Computed values

Crystal, Space group, System, Functional, Remark, Result, experimental value
ordered In₀.₂₅Ga₀.₇₅Se, -, "Ge incorporated on the Ga sublattice (Ge_Ga) (site 3 of 3) in a sheet, 1 out of 12", r²SCAN, -, computed largest eigenvalue gap in the neighborhood of the Fermi level 1.597 eV; computed E_gap (HOMO-LUMO) 0.000 eV, -
eulytite (Bi₄Si₃O₁₂), -, "Re incorporated on the Si sublattice (Re_Si), 1 out of 6", revM11, doubtful, computed largest eigenvalue gap in the neighborhood of the Fermi level 7.524 eV, "undoped Bi4Si3O12 (I-43d): optical gap = 4.35 eV (single crystal, transmission cut-off wavelength)"
Ag3CuCl4, I-42m, -, N12, -, computed largest eigenvalue gap in the neighborhood of the Fermi level 0.902 eV; computed E_gap (HOMO-LUMO) 0.902 eV, -
Na3AlAs2, Ibam, "neutral As vacancy, 48-atom cell", r²SCAN, -, computed largest eigenvalue gap in the neighborhood of the Fermi level 0.582 eV; computed E_gap (HOMO-LUMO) 0.489 eV, -
ordered PbS₀.₆₂₅Se₀.₃₇₅, Pm, "Cl incorporated on the S sublattice (Cl_S) (site 2 of 5), 1 out of 10", HSE, -, computed largest eigenvalue gap in the neighborhood of the Fermi level 0.655 eV; computed E_gap (HOMO-LUMO) 0.000 eV, -
cadmium tin zinc oxide (CdSn₂ZnO₄), Pm, "F incorporated on the O sublattice (F_O) (next to 1 Cd and 3 Sn), 1 out of 16", r2SCAN+D3(BJ), -, computed largest eigenvalue gap in the neighborhood of the Fermi level 0.581 eV; computed E_gap (HOMO-LUMO) 0.000 eV, -
monoclinic VInO₄, C2/m, "Ge incorporated on the O sublattice (Ge_O) (site 4 of 5), 1 out of 16", mBEEF, -, computed largest eigenvalue gap in the neighborhood of the Fermi level 0.975 eV; computed E_gap (HOMO-LUMO) 0.975 eV, -
ScSbO₄, C2/c, "neutral vacant O site (Va_O) (next to 2 Sb and 1 Sc), calculated in a cell of 24 atoms", HSE, -, computed largest eigenvalue gap in the neighborhood of the Fermi level 3.310 eV; computed E_gap (HOMO-LUMO) 3.310 eV, -
Hg₃S₂F₂, I2₁3, "neutral F self-interstitial (Fᵢ), calculated in a cell of 28 atoms", HISS, -, computed largest eigenvalue gap in the neighborhood of the Fermi level 2.718 eV; computed E_gap (HOMO-LUMO) 2.718 eV; net spin magnetisation per cell 1 μB; maximum site-projected spin moment 0.414 μB, -
thortveitite-type Ca2As2O7, C2/m, "Sn substituting for As, 1 in 6", DD-RSH-CAM, doubtful, computed largest eigenvalue gap in the neighborhood of the Fermi level 5.801 eV, -
magnesium manganese fluoride (MgMnF₄), P2₁/c, -, r²SCAN, -, computed largest eigenvalue gap in the neighborhood of the Fermi level 3.636 eV; computed E_gap (HOMO-LUMO) 3.636 eV, -
kyanite (Al₂SiO₅), -, "Ag incorporated on the Al sublattice (Ag_Al) (site 4 of 4), 1 out of 8", r²SCAN, -, computed largest eigenvalue gap in the neighborhood of the Fermi level 4.075 eV; computed E_gap (HOMO-LUMO) 0.431 eV, "undoped Al2SiO5 (kyanite, P-1): band gap = 9.4 eV (300 K, normal-incidence specular reflectance)"
MgMoN2, P63/mmc, "Cd substituting for Mg, 1 in 8", HSE, -, computed largest eigenvalue gap in the neighborhood of the Fermi level 1.192 eV; computed E_gap (HOMO-LUMO) 1.192 eV, -
thallium indium bismuth bromide (Tl₂InBiBr₆), R3, "Cd incorporated on the Tl sublattice (Cd_Tl) (site 2 of 2), 1 out of 8", HISS, -, computed largest eigenvalue gap in the neighborhood of the Fermi level 1.099 eV; computed E_gap (HOMO-LUMO) 1.016 eV; net spin magnetisation per cell 1 μB; maximum site-projected spin moment 0.455 μB, -
Cd3ZnSTe3, Amm2, -, DD-RSH-CAM, -, computed largest eigenvalue gap in the neighborhood of the Fermi level 1.055 eV; computed E_gap (HOMO-LUMO) 1.055 eV, -
Sn₃TiS₆Se₂, P3m1, -, r2SCAN+rVV10, -, computed largest eigenvalue gap in the neighborhood of the Fermi level 0.504 eV; computed E_gap (HOMO-LUMO) 0.504 eV, -
indium gallium arsenide (InGa₂As₃), P4̄m2, "neutral Ga self-interstitial (Gaᵢ), calculated in a cell of 24 atoms", HSE, -, computed largest eigenvalue gap in the neighborhood of the Fermi level 0.232 eV; computed E_gap (HOMO-LUMO) 0.000 eV, -
lanthanum titanium oxide (La₄Ti₃O₁₂), R3̄, "Pd incorporated on the Ti sublattice (Pd_Ti) (site 1 of 2), 1 out of 6", HSE, -, computed largest eigenvalue gap in the neighborhood of the Fermi level 3.787 eV; computed E_gap (HOMO-LUMO) 3.787 eV, "La4Ti3O12 (R-3): optical gap = 3.9 eV (at an unstated temperature, from a diffuse-reflectance Tauc plot, on a powder)"
Mo₂W₂S₅Te₃, P3m1, -, HSE, -, computed largest eigenvalue gap in the neighborhood of the Fermi level 0.261 eV; computed E_gap (HOMO-LUMO) 0.261 eV, -
Ti₂Hf₂S₅Se₃, Pm, "neutral vacant S site (Va_S) (site 2 of 5), calculated in a cell of 24 atoms", HSE06+D3(BJ), -, computed largest eigenvalue gap in the neighborhood of the Fermi level 0.398 eV, -
strontium tungsten oxide (SrWO₄), C2/c, -, HSE, -, computed largest eigenvalue gap in the neighborhood of the Fermi level 6.064 eV; computed E_gap (HOMO-LUMO) 6.064 eV, -
Ga₃InP₃As, Cm, -, PBEsol0, -, computed largest eigenvalue gap in the neighborhood of the Fermi level 2.420 eV; computed E_gap (HOMO-LUMO) 2.420 eV, -
V₂MnBaK₂O₈, P3̄m1, "neutral vacant O site (Va_O) (2-fold site), calculated in a cell of 28 atoms", HISS, -, computed largest eigenvalue gap in the neighborhood of the Fermi level 2.398 eV; computed E_gap (HOMO-LUMO) 2.398 eV; net spin magnetisation per cell 10 μB; maximum site-projected spin moment 4.418 μB, -
lithium lutetium sulfide (LiLuS₂), R3̄m, -, WC, -, computed largest eigenvalue gap in the neighborhood of the Fermi level 1.816 eV; computed E_gap (HOMO-LUMO) 1.816 eV, -
ordered In₀.₈₇₅Al₀.₁₂₅Sb, Amm2, "neutral Al self-interstitial (Alᵢ), calculated in a cell of 32 atoms", r2SCAN+D3(BJ), -, computed largest eigenvalue gap in the neighborhood of the Fermi level 0.237 eV; computed E_gap (HOMO-LUMO) 0.000 eV, -
MnPbTeO6, P312, "neutral O vacancy, 27-atom cell", DSH, not the ground state, computed largest eigenvalue gap in the neighborhood of the Fermi level 1.408 eV; computed E_gap (HOMO-LUMO) 1.408 eV; net spin magnetisation per cell 9 μB; maximum site-projected spin moment 3.228 μB, -
beryllium zinc telluride (BeZnTe₂), Pmc2₁, "neutral Zn-on-Te antisite defect (Zn_Te) (site 1 of 2), calculated in a cell of 32 atoms", SCAN+rVV10, doubtful, computed largest eigenvalue gap in the neighborhood of the Fermi level 0.745 eV, -
Ge2Si, C2, -, HSE, -, computed largest eigenvalue gap in the neighborhood of the Fermi level 1.301 eV; computed E_gap (HOMO-LUMO) 1.301 eV, -
chalcopyrite MgSiP₂, -, "Cu incorporated on the Mg sublattice (Cu_Mg), 1 out of 16", HSE, -, computed largest eigenvalue gap in the neighborhood of the Fermi level 1.066 eV; net spin magnetisation per cell 1 μB; maximum site-projected spin moment 0.286 μB, "undoped MgSiP2 (chalcopyrite, I-42d): band gap = 2.03 eV (298 K, pseudodirect, E perpendicular to c, photoconductivity)"
ordered NbAs₀.₅P₀.₅, C2, -, GW (G₀W₀@r2SCAN), "doubtful: the k-points may have missed a band edge, or a crossing of bands", computed largest eigenvalue gap in the neighborhood of the Fermi level 0.238 eV; computed E_gap (HOMO-LUMO) 0.238 eV, -
Al₇GaAs₄Sb₄, R3m, -, HSE, -, computed largest eigenvalue gap in the neighborhood of the Fermi level 1.114 eV; computed E_gap (HOMO-LUMO) 1.114 eV, -
lutetium bismuth oxide (LuBiO₄), C2/c, -, HISS, -, computed largest eigenvalue gap in the neighborhood of the Fermi level 3.311 eV; computed E_gap (HOMO-LUMO) 3.129 eV, -